DFT results

We ran HSE06 on antifluorite Na2Se [Fm-3m] and found that its computed energy gap is 3.20 eV.
When orthorhombic GeSi2O6 [C222] (+1.6% (001) biaxial strain) is calculated with r²SCAN, the volume is 14.6 A^3/atom.
We ran MACE-MPA-0 (machine-learned potential) on triclinic ordered MgSe0.75S1.25 [P1] and found that its minimum optical phonon frequency ω_min at the Γ point (imaginary modes negative) is 33.92 1/cm.
When S [P3221] (+1.5% biaxial strain in the (0001) plane, other dimensions held) is calculated with r2SCAN+D4, the conduction-band effective mass is 0.70 m0.
When cubic SrVO3 is calculated with GGA-PBE (remark: doubtful), the spin polarization near the Fermi level is 16.76 % and the maximum local spin moment is 0.340 μB.
When a sheet of IrRuCl6 (+2% uniaxial strain along a shortest lattice vector) is calculated with PW91, the net magnetic moment μ is 0.12 μB/atom.
When rhombohedral Li2Nb2O3Te3 [R3] is calculated with SevenNet-l3i5 (machine-learned potential), the minimum optical phonon frequency ω_min at the Γ point (imaginary modes negative) is -120.5 1/cm.
When monoclinic ordered Hf0.75Zr0.25O2 [C2/m] is calculated with GGA-PBE, the computed energy gap is 3.96 eV.
When tetragonal Ba2NiO3F [P4/nmm] is calculated with PBE+U, the maximum local spin moment is 1.540 μB.
We ran PET-OMAD-S (machine-learned potential) on trigonal ordered Si0.5Ge0.5 [P3m1] (+1% uniaxial deformation along [0001]) and found that its E_strained − E_unstrained is 0.935 meV per atom and its σ (uniaxial, tension positive) is 1.369 GPa.
When trigonal HfSnS2Te2 [P3m1] (+0.5% (0001) biaxial strain) is calculated with PBE+D3(BJ), the density of states within about 0.2 eV of the Fermi energy is 0.268 states/eV per atom, the E_strained − E_unstrained is 0.321 meV per atom and the direction-averaged in-plane stress σ_ip (positive for tension) is 0.487 GPa.
We ran GGA-PBEsol on cubic In2O [Pn-3m] and found that its density of states within about 0.2 eV of the Fermi energy is 0.484 states/eV per atom.
We ran GGA-PBE on monoclinic In2YAl3N6 [Cm] and found that its computed lowest direct band-gap energy E_dir is 1.675 eV.
When Hf2ZrGeSi2N8 [C2] (+1% uniaxial strain along [010]) is calculated with GGA-PBEsol (remark: doubtful), the hole effective mass m_h* harmonically averaged over directions is 1.428 m0.
We ran SevenNet-l3i5+D3(BJ) (machine-learned potential) on trigonal ordered Hf0.8Zr0.2Se2 [P-3m1] (-0.8% (0001) biaxial strain) and found that its E_strained − E_unstrained is 1.167 meV per atom and its direction-averaged in-plane stress σ_ip (positive for tension) is -0.967 GPa.
In the lab, unstrained WS2 (2H, P63/mmc) shows a = 3.153, c = 12.323 Å (X-ray diffraction). In the lab, unstrained WS2 (tungstenite, hexagonal, P63/mmc) shows a density of 7.5 g/cm³ (283 K). When hexagonal WS2 [P63/mmc] (-1.2% (0001) biaxial strain) is calculated with PBE+D3(BJ), the unit-cell edge length a is 3.116 Å, the cell parameter along the c axis is 12.18 Å, the calculated density is 8.042 g/cm^3, the average nearest-neighbor distance ⟨d_NN⟩ is 2.400 Å, the d_min(S–first shell) is 2.400 Å and the longest S–X distance (X = first-shell neighbor) is 2.400 Å.